## FeV (P21/m, no. 11)
revTPSS results
remark: not the ground state
net moment: 0.7 μB per atom
expt.: FeV (Pm-3m): saturation moment per atom 0.41 μB (saturation magnetisation)

## L12 NiAu3 (Pm-3m)
DFT (LDA) results
lowest optical phonon at the zone centre (negative if imaginary): 94.14 cm⁻¹

## BaSnZnSb2 (Cmc21), at 3 GPa
PET-OMAD-S (machine-learned potential) results
volume: 28 Å³ per atom

## TaW2MoCo2 (Fmm2), on the lattice of TaNb2MoCo2
DFT-PBEsol results
density of states within about 0.2 eV of the Fermi level: 0.975 states/eV per atom
Drude plasma energy (mean over directions): 3.060 eV
resistivity times mean free path, ρλ (mean over directions): 13.59 10⁻¹⁶ Ω m²

## BiP4S4Sb3 (P1, no. 1)
r²SCAN+D3(BJ) results
mean electron mass: 0.33 electron masses

## MoSe3TeZr (P3m1, no. 156), 4 GPa
rVV10 results
remark: without LO-TO splitting
top optical phonon: 319 cm⁻¹

## WGe2 (I4/mmm), +1% uniaxial strain along [110], other dimensions held
DFT-PBEsol results
lowest optical phonon at the zone centre (negative if imaginary): 161.2 cm⁻¹

## Na2Rb2Te4Ti (C222, no. 21)
DFT (LDA) results
calculated smallest direct gap: 1.225 eV

## As2BiY3 (P-3m1, no. 164)
MACE-MPA-0 (machine-learned potential) results
energy of formation: -1.3 eV per atom

## Ca2MgO3 (P-3m1, no. 164)
r²SCAN+D4 results
static permittivity: 13

## Ag3Ca2La (P4/mmm, no. 123), at the lattice parameters of Ca2Mg3La
hybrid DFT (HSE06) results
density of states within about 0.2 eV of the Fermi level: 0.592 states/eV per atom

## Sr4Ti3O10 (I4/mmm), -0.5% biaxial strain in the (001) plane
AM05 results
volume: 12 Å³ per atom

## Hf2MoAu (P4/mmm)
DFT-PBEsol results
volume: 18 Å³ per atom

## AsGe2Hg2Sb3 (C2, no. 5)
N12 results
density of states within about 0.2 eV of the Fermi level: 0.072 states/eV per atom

## Co4PdPt3 (I4/mmm, no. 139)
DFT (r2SCAN) results
net moment: 1.2 μB per atom

## I4InK2Na (P2/m, no. 10)
r²SCAN+rVV10 results
volume: 40 Å³ per atom

## PbS2Sn (C2/m, no. 12)
hybrid DFT (HSE06) results
calculated band gap: 0.2 eV
expt.: PbS2Sn (Pnma): optical gap 1.05 eV

## YTaSbO (P4/nmm)
hybrid DFT (HSE06) results
energy of formation: -1.8 eV per atom

## BeO (P42/mnm), +3% uniaxial strain along [100]
r²SCAN+D3(BJ) results
static permittivity: 7
expt.: unstrained BeO (P63mc): static permittivity 6.7 (at 1 GHz)

## HMgPRa (P3m1, no. 156), -1% biaxial strain parallel to (0001)
HSEsol results
lowest optical phonon at the zone centre (negative if imaginary): 126.7 cm⁻¹

## FeGe3La (I4mm, no. 107), -2.25% biaxial strain parallel to (001)
r²SCAN+SOC results
density of states within about 0.2 eV of the Fermi level: 0.456 states/eV per atom
energy relative to the unstrained cell: 12.43 meV/atom
mean in-plane stress, positive in tension: -4.933 GPa

## AsC2Hf4Te (P-6m2, no. 187)
DFT-PBEsol results
resistivity at 300 K: 25 μΩ cm

## MnNaSe2 (I-4m2, no. 119)
DFT (LDA) results
net moment: 1.0 μB per atom

## Hg4S3Te (R3m, no. 160)
PET-OMAD-S (machine-learned potential) results
shear modulus (Hill average): 12.55 GPa
Young's modulus (Hill average): 34.82 GPa
elastic constant C11: 72.75 GPa
elastic constant C12: 43.22 GPa
elastic constant C13: 36.39 GPa
elastic constant C33: 86.34 GPa